Simulation summary

According to DFT (PBEsol), Be4SO3 (space group Amm2) ((001) plane strained biaxially by +2%) has a lowest optical phonon at the zone centre (negative if imaginary) of 136.7 cm⁻¹, a mean electronic relative permittivity of 3.909 and a long-wavelength refractive index (mean over directions) of 1.977.

According to DFT (PBEsol), RbLiBr2 (space group P4/nmm) has a calculated band gap of 3.85 eV.

According to DFT (PBEsol), Cd2OSe (space group Pnma) has a lowest optical phonon at the zone centre (negative if imaginary) of 29.51 cm⁻¹.

According to HISS, PdAuSn (space group I4mm) has a volume of 18.0 Å³/atom.

At the r2SCAN meta-GGA level, ScHfN2 (space group P63/mmc) shows a formation energy of -2.04 eV/atom.

At the r2SCAN meta-GGA level, Na2CuAsS4 (space group I-42m) (remark: without LO-TO splitting) shows a highest zone-center phonon of 380 cm-1.

According to DFT (PBEsol), CoV (space group Pm-3m) has a density of states within about 0.2 eV of the Fermi level of 1.083 states/eV per atom, a mean Fermi velocity of 2.576 10⁵ m/s, a spin polarisation near the Fermi level of 67.52 % and a largest spin moment on one atom of 1.177 μB.

According to DFT (PBEsol), Zn2GeSe4 (space group I-42m) has a highest zone-centre vibration of the computed cell of 272.3 cm⁻¹.

According to HSE06 hybrid DFT, Na4Au2PAs (space group Amm2) has a density of 5.504 g/cm³, a mean distance to the nearest neighbour of 2.694 Å, a lattice constant a of 5.838 Å, a lattice constant b of 8.781 Å, a lattice constant c of 6.966 Å and a mean distance from the As site to its 2 nearest neighbours of 2.509 Å.

At the RS-DDH level, Na5HBr3F (space group Cm) shows a calculated band gap of 6.51 eV.

According to DFT (PBEsol), TlSbCl6 (space group C2/m) has a lowest optical phonon at the zone centre (negative if imaginary) of 18.63 cm⁻¹, a mean electronic relative permittivity of 3.392 and a long-wavelength refractive index (mean over directions) of 1.842.

At the BEEF-vdW level, PbCdSn2Te4 (space group P2/m) (-2.4% axial strain in the [001] direction) shows a volume of 33.3 Å³/atom.

According to PET-OMat-S (machine-learned potential), L10 VPt (remark: without LO-TO splitting) has a highest zone-center phonon of 215 cm-1.

According to HSE06 hybrid DFT, GaN (strained +2.25% in shear between [1-100] and [11-20]) (remark: without LO-TO splitting) has a highest zone-center phonon of 708 cm-1. As measured, unstrained GaN (P63mc) has a highest zone-centre phonon of 692 cm⁻¹ (300 K, inelastic x-ray scattering).

According to GW (G0W0 from HSE06), Ag2ICl (space group P4/mmm) has a calculated band gap of 2.14 eV.

At the HSE06 hybrid DFT level, YInS2 (space group R-3m) shows an electron effective mass of 0.91 m_e.

At the r2SCAN meta-GGA level, FeNbF6 (space group Fm-3m) (remark: doubtful: the run may have ended in a false, metastable or unconverged electronic or spin state) shows a lowest optical phonon at the zone centre (negative if imaginary) of -875.8 cm⁻¹.

At the DFT (PBEsol) level, Li3Zr3Pd2PtGa3 (space group Imm2) (remark: doubtful) shows a hole mass (harmonic mean over directions) of 0.835 m_e.

At the SevenNet-0 (machine-learned potential) level, TaNbAs2O10 (space group Amm2) (remark: without LO-TO splitting) shows a highest zone-center phonon of 980 cm-1.

According to DFT-LDA, KNaCuAs (space group Ama2) has a volume of 22.8 Å³/atom.

According to r2SCAN meta-GGA, RbKAuAs (space group Ama2) has a volume of 31.3 Å³/atom.

According to PET-OMAD-S (machine-learned potential), AgAlTe2 (space group I-42d) (+1.6% axial strain in the [110] direction) has an energy relative to the unstrained cell of 0.978 meV/atom and a uniaxial stress, positive in tension of 0.662 GPa.

According to MACE-MPA-0 (machine-learned potential), La2Cu2Al5Ga (space group Amm2) has a bulk modulus of 78 GPa.

According to r2SCAN meta-GGA, CaV2Ga4 (space group I4/mmm) has a resistivity at 300 K of 33.8 μΩ cm.